DFT results

Ga4Cu4Ba [I4/m, tetragonal] by r2SCAN → energy of formation -0.21 eV per atom
Mo4UCaO16 [P2/c, monoclinic] by HSE06 → calculated band gap with spin-orbit coupling 3.72 eV
vanadium(III) fluoride (VF3) [P21/c, monoclinic] by r²SCAN+U → volume 12.8 Å³ per atom [expt.: VF3 (R-3c): volume = 12.95 Å³/atom (diffraction)]
Ba4SbTe2I [P2/m, monoclinic] by r²SCAN+rVV10 shifted to the HSE06 gap → refractive index at long wavelengths 2.52, electronic permittivity 6.36, refractive index at 589 nm 2.72, birefringence at long wavelengths 0.062, birefringence at 589 nm 0.187, onset of direct absorption at 1 per μm 1.08 eV
AlNi15Si4 [P4/mmm, tetragonal] by r2SCAN → electrons per atom (filled shells, Ni 3d) 8.9, band centre from the Fermi level (filled shells, Ni 3d) -2.17 eV, electrons per atom (filled shells, Al 3p) 2.4, band centre from the Fermi level (filled shells, Al 3p) -4.40 eV, electrons per atom (filled shells, Si 3p) 3.0, band centre from the Fermi level (filled shells, Si 3p) -5.12 eV
In2RhNiLa6 [P-1, triclinic] by r2SCAN → electrons per atom (filled shells, La 5d) 2.1, band centre from the Fermi level (filled shells, La 5d) -1.71 eV, electrons per atom (filled shells, La 4f) 0.2, band centre from the Fermi level (filled shells, La 4f) -1.62 eV, electrons per atom (filled shells, Ni 3d) 8.8, band centre from the Fermi level (filled shells, Ni 3d) -2.74 eV
ScMgRbCl6 [P-31c, trigonal] by r²SCAN+rVV10 → energy of formation -2.39 eV per atom
C7H15N3O5 [P21] by r²SCAN+rVV10 → distance to the next valence band 0.00 eV
zinc chromate (ZnCrO4) [Cmcm, orthorhombic] by HSE06 → calculated least direct gap 3.38 eV, calculated band gap with spin-orbit coupling 3.37 eV
TaEuK5P4 [Cc, monoclinic] by HSE06 → calculated band gap 1.75 eV
Ca3GeSi2O9 [P-1, triclinic] by r²SCAN shifted to the HSE06 gap → refractive index at 589 nm (at 26° from b) 1.65, refractive index at 589 nm (at 36° from a) 1.65, refractive index at 589 nm (at 32° from c) 1.67
Zn17ZrMg [R3m, rhombohedral] by r2SCAN → wavelength (dip in reflectance) 670 nm, reflectance (dip in reflectance) 63 %
VYO3 [Imma, orthorhombic] by r²SCAN+U → hole mass (along a) 5.0 m_e, hole mass (along c) 5.5 m_e, hole mass (along b) 22 m_e
Rh2NiY [R-3m, rhombohedral] by r2SCAN → mean Bader charge (Y) 1.70 e, mean Bader charge (Ni) -0.19 e, mean Bader charge (Rh) -0.76 e
AlZnAsSe [R3m, rhombohedral] by r2SCAN → elastic constant (C11) 127 GPa, elastic constant (C12) 44.5 GPa, elastic constant (C13) 36.7 GPa, elastic constant (C33) 137 GPa, elastic constant (C44) 32.9 GPa, elastic constant (C14) -11.8 GPa
VMgAc2O6 [R-3, rhombohedral] by r²SCAN+U → electron density of states mass 13 m_e, effective density of conduction states at 300 K 1.2e+21 per cm³, distance to the next conduction band of its spin 0.00 eV, distance to the conduction bottom of the other spin 0.66 eV, hole mass 17 m_e, hole density of states mass 19 m_e